## CoAgNi (P3m1, No. 156), -2.25% strain applied along the [0001] axis
vdW-DF results
remark: doubtful
magnetization M: 0.00 μB/atom

## Sc<sub>3</sub>Al<sub>2</sub>InN<sub>6</sub> (P31m, No. 157)
PBEsol results
calculated minimum vertical band gap: 2.436 eV

## tetragonal SrTiO3 (I4/mcm), -1% uniaxial strain along [001]
LDA results
energy relative to the unstrained structure: 1.179 meV per atom
uniaxial stress (+ tensile, − compressive): -3.272 GPa

## Hg2STe (R3m), -0.75% uniaxial strain along [11-20]
PBEsol results
average DOS within approximately ±0.2 eV of the Fermi level: 0.075 states/eV per atom

## SnO2 (P42/nmc)
GLLB-SC results
calculated minimum vertical band gap: 3.096 eV
measured: SnO2 (rutile, P42/mnm): band gap = 3.6 eV (single crystal)

## GeBi<sub>4</sub>Te<sub>7</sub> (P-3m1, No. 164)
rev-vdW-DF2 results
volume per atom: 33.6 Å3/atom

## ReTe<sub>2</sub> (rhenium ditelluride) (Pa-3, No. 205), -0.8% equibiaxial strain in (110)
PBE results
crystallographic density D<sub>x</sub>: 10.47 g cm⁻³
mean nearest-neighbour distance: 2.693 Å
d<sub>min</sub>(Te–first shell): 2.691 Å
maximum distance from Te to its first-shell neighbors: 3.016 Å
out-of-plane strain ε<sub>⊥</sub> for the (110) orientation: 0.601 %
measured: unstrained ReTe2 (orthorhombic, Pbca): density = 9.712 g/cm³ (X-ray density)

## Cd<sub>2</sub>CrMnO<sub>5</sub> (Ima2, No. 46)
r2SCAN results
highest spin moment of any atom: 4.000 Bohr magnetons

## GaBNP (P-6m2, No. 187)
HSE06@PBE results
calculated minimum vertical band gap: 0.838 eV

## BaAl<sub>2</sub>TiO<sub>6</sub> (P4/mmm, No. 123), same cell size and shape as SrAl<sub>2</sub>TiO<sub>6</sub>
r2SCAN results
calculated minimum vertical band gap: 1.145 eV

## Al<sub>2</sub>PN (P-4m2, No. 115)
LDA results
volume per atom: 14.5 Å3/atom

## Na2TaNbO6 (R3), -3% biaxial strain in the (0001) plane
r2SCAN results
energy relative to the unstrained structure: 18.41 meV per atom
half-trace of the in-plane stress tensor (compression negative): -8.615 GPa

## MoReS2Se2 (P3m1)
rev-vdW-DF2 results
average DOS within approximately ±0.2 eV of the Fermi level: 0.471 states/eV per atom

## NbS<sub>2</sub> (niobium disulphide), nanosheet
PBEsol results
mean nearest-neighbour distance: 2.460 Å
thickness between the outermost atoms: 3.114 Å
lattice parameter along the a axis: 3.299 Å
average Nb-site bond length (6 nearest neighbors): 2.460 Å

## SbB<sub>3</sub>P<sub>4</sub> (R3m, No. 160), at p = 3 GPa
BLYP results
volume per atom: 15.7 Å3/atom

## Zn<sub>3</sub>Fe<sub>4</sub>O<sub>6</sub>F<sub>6</sub> (I-42m, No. 121)
r2SCAN results
magnetization M: 0.00 μB/atom

## PbZrO<sub>3</sub> (PZO) (Amm2, No. 38), -0.8% strain applied along the [100] axis
PBE results
maximum distance from Pb to its first-shell neighbors: 2.657 Å
avg. transverse strain ε<sub>T</sub>: 0.256 %

## Pb3SnTe4 (P4/mmm)
PBE0 results
calculated energy band gap: 1.29 eV

## Ga5AlSb6 (P3m1), -0.75% biaxial strain in the (11-20) plane
r2SCAN results
lattice parameter along the a axis: 4.328 Å
c lattice constant: 21.06 Å
crystallographic density D<sub>x</sub>: 5.346 g cm⁻³
mean nearest-neighbour distance: 2.641 Å
d<sub>min</sub>(Ga–first shell): 2.636 Å
maximum distance from Ga to its first-shell neighbors: 2.656 Å

## CoB (cobalt monoboride) (Pnma, No. 62), at p = 20 GPa
r2SCAN results
lattice parameter along the a axis: 5.002 Å
lattice parameter b: 2.994 Å
c lattice constant: 3.828 Å
crystallographic density D<sub>x</sub>: 8.080 g cm⁻³
mean nearest-neighbour distance: 1.924 Å
d<sub>min</sub>(B–first shell): 1.814 Å
measured: CoB (Pnma): a = 5.243, b = 3.037, c = 3.948 Å (diffraction, on the paper's own axes); CoB (Pnma) at ambient pressure: density = 7.25 g/cm³ (single crystal, 291 K, specific gravity)

## BiSbSeTe<sub>2</sub> (R3m, No. 160)
PBE results
remark: doubtful: the gap is so narrow that the bands may be crossed or inverted
calculated minimum vertical band gap: 0.145 eV

## PtS<sub>2</sub> (platinum(IV) sulfide) (P-3m1, No. 164), -1.5% strain applied along the [11-20] axis
PBE+D3(BJ) results
lattice parameter along the a axis: 3.577 Å
c lattice constant: 4.715 Å
crystallographic density D<sub>x</sub>: 8.319 g cm⁻³
mean nearest-neighbour distance: 2.385 Å
d<sub>min</sub>(S–first shell): 2.385 Å
maximum distance from S to its first-shell neighbors: 2.395 Å
measured: unstrained PtS2 (Cd(OH)2 type, P-3m1): a = 3.543, c = 5.039 Å (293 K, X-ray powder diffraction); unstrained PtS2 (hexagonal, P-3m1): density = 7.66 g/cm³ (powder)

## InGaAlN<sub>3</sub> (Imm2, No. 44), under biaxial strain of +3.6% in the (001) plane, other dimensions fixed
HSE06@PBE results
calculated minimum vertical band gap: 1.942 eV

## GaSb<sub>3</sub>Se<sub>2</sub>Te<sub>4</sub> (Cm, No. 8)
PET-MAD-S 1.6 (machine-learned potential) results
remark: without LO-TO splitting
highest-frequency Γ mode without LO–TO splitting: 216 1/cm